Q: What does r²SCAN give for the W-Cr-Ir compound WCrIr2 (space group Pmm2)?
A: The bulk elastic modulus is 296 GPa.

Task: estimate the r2SCAN+rVV10 result for BiInSe3 (bismuth indium selenide) (space group Pnma).
Answer: bulk elastic modulus 36 GPa

Q: What does r2SCAN+rVV10 give for Ce2H2ICl3 (space group P3m1)?
A: The bulk elastic modulus is 27 GPa.

Q: What does r²SCAN give for the W-Fe-Al compound WFe5Al4 (space group P4/mmm)?
A: The bulk elastic modulus is 139 GPa.

Task: estimate the r²SCAN result for Ti2Ca2O5Se2 (space group C2/m).
Answer: bulk elastic modulus 91 GPa

Task: estimate the r²SCAN result for Hf3Ir3GaGe2 (hafnium iridium gallium germanide) (space group P-62m).
Answer: bulk elastic modulus 213 GPa

Task: estimate the r²SCAN result for the Ho-Au-Sn compound Ho2Au2Sn (space group P42/mnm).
Answer: bulk elastic modulus 90 GPa

Q: What does r²SCAN give for the Ru-Rh-Ga compound RuRh2Ga4 (space group I4/mmm)?
A: The bulk elastic modulus is 180 GPa.

Q: What does r²SCAN give for the La-Rh-Sn compound La3RhSn3 (space group C2/m)?
A: The bulk elastic modulus is 68 GPa.

Q: What does r2SCAN+rVV10 give for SrMg2BiSb (strontium magnesium bismuth antimonide) (space group P3m1)?
A: The bulk elastic modulus is 40 GPa.

Task: estimate the r²SCAN result for AgYTe2O8 (space group I-4).
Answer: bulk elastic modulus 100 GPa

Q: What does r²SCAN give for Y3BO3S3 (space group P-1)?
A: The bulk elastic modulus is 102 GPa.

Task: estimate the r²SCAN result for Zn2Ge3O8 (space group P4332).
Answer: bulk elastic modulus 163 GPa

Task: estimate the r²SCAN result for MnGa2Se4 (manganese gallium selenide) (space group I-4).
Answer: bulk elastic modulus 39 GPa
Experimentally, it has a bulk modulus of 44 GPa (low-pressure tetragonal phase, high-pressure X-ray diffraction).

Task: estimate the r2SCAN+rVV10 result for Al2MgTe2Se2 (space group C2).
Answer: bulk elastic modulus 36 GPa

Q: What does r²SCAN give for the Mg-Ni-Pt compound MgNiPt2 (space group P4/mmm)?
A: The bulk elastic modulus is 182 GPa.